Formula  Space group  System  observed  Theory  Remark  Result
WMoS3Se  P3m1  +1% biaxial strain in the (0001) plane  -  GFN1-xTB (tight binding)  -  electron band mass 0.94 m_0
B2 WMo  -  -  -  optB88-vdW  doubtful: the k-mesh, or the interpolation on it, may be too coarse  average Fermi velocity 6.268 10⁵ m/s
Cs$_2$Nb$_2$I$_3$Br$_3$  Amm2  -  -  LDA  doubtful  average high-frequency dielectric constant 5.860
Ti7NiSi8  Pm  +1.2% biaxial strain in the (001) plane  -  r²SCAN  -  longest Ti bond length in the first coordination shell 2.798 Å; perpendicular strain ε$_⊥$ along the (001) normal -1.135 %
Zr3SeS5  -  sheet  -  GGA-PBE  -  theoretical lowest direct band-gap energy E$_{dir}$ 1.524 eV
HfZr$_3$S$_8$  R$\bar{3}$m  -  -  GGA-PBEsol  -  average volume per atom 18 Å³/atom
LuYbAl$_2$O$_6$  P$\bar{3}$m1  -  -  GGA-PBEsol  -  electron band mass 0.37 m_0
white tin (tin)  -  +3% biaxial strain parallel to (001)  unstrained Sn (I41/amd): volume 27.06 Å³/atom (298 K, diffraction)  GGA-PBE  -  average volume per atom 30 Å³/atom
MnWPAs  P3m1  -  -  MACE-MPA-0 (machine-learned potential)  not the ground state  lowest zone-centre optic mode frequency (negative when imaginary) 134.7 cm^-1
BaSrHfTiO6  Cm  +2% uniaxial strain along [001], other dimensions held  -  PET-MAD-S 1.6 (machine-learned potential)  -  strain energy 4.932 meV/atom; uniaxial stress (tension positive) 5.819 GPa
MgZnGe$_2$O$_6$  R3  -  -  SevenNet-0 (machine-learned potential)  -  lowest zone-centre optic mode frequency (negative when imaginary) 120.6 cm^-1
Ga$_2$TeSe  -  isolated sheet, +2% uniaxial strain along the shortest lattice vector, other dimensions fixed  -  HSE06@PBE  doubtful  ionization potential 6.0 eV
AgLi$_2$CuS$_2$  P$\bar{6}$m2  -  -  GGA-PBEsol  -  theoretical lowest direct band-gap energy E$_{dir}$ 0.211 eV
matlockite-type BaFI  -  -1.5% axial strain in the [110] direction  unstrained BaFI (P4/nmm): volume 28.74 Å³/atom (diffraction)  PBE+D3(BJ)  doubtful: it relaxed to a cell whose proportions differ from the given one's by over 8%  average volume per atom 29 Å³/atom
AuCuPd  P2/m  +3.6% shear deformation between [100] and [010]  -  GGA-PBE  -  total DOS at the Fermi energy 0.319 states/eV per atom
CdCu$_3$S$_4$  P3m1  -  -  LDA  -  density of states within about 0.2 eV of the Fermi energy 0.627 states/eV per atom; G$_{VRH}$ 15.12 GPa; VRH-averaged elastic modulus E 43.07 GPa; elastic tensor component C$_{11}$ 110.4 GPa; elastic tensor component C$_{12}$ 84.65 GPa; elastic tensor component C$_{13}$ 78.32 GPa
Al$_2$B$_4$N$_5$P  Cm  -  -  GGA-PBE  doubtful: it includes the strain energy of another functional's geometry  formation energy per atom -0.7 eV/atom
CuTe  -  sheet  -  GGA-PBE  -  work function 4.5 eV
B2 cobalt aluminide  -  -  -  revPBE  -  density of states within about 0.2 eV of the Fermi energy 0.411 states/eV per atom; average Fermi velocity 3.173 10⁵ m/s; maximum atom-resolved spin moment 0.000 Bohr magnetons
Sn$_2$BiNbO$_6$  Pmm2  -  -  revTPSS  doubtful  harmonic mean of the directional hole effective masses 0.864 m_0
LaSn3  Pm-3m  on the lattice of LaPb3  -  GGA-PBEsol  without LO-TO splitting  highest phonon wavenumber at q = 0 (without LO–TO splitting) 123 cm^-1
Pt$_4$Pd$_3$NiSi$_8$  Pm  -  -  r²SCAN  -  shortest Ni nearest-neighbour distance 2.342 Å; longest Ni bond length in the first coordination shell 2.877 Å
Ta$_2$NbSi$_6$  C222  -  -  GGA-PBE  -  ρ 7.816 g/cm^3; mean NN distance 2.586 Å; lattice constant a 4.810 Å; b 8.335 Å; lattice constant c 6.606 Å; average distance from the Si site to its 10 nearest neighbors 2.705 Å
NbZrCN  R3m  -  -  GGA-PBEsol  -  formation energy per atom -1.2 eV/atom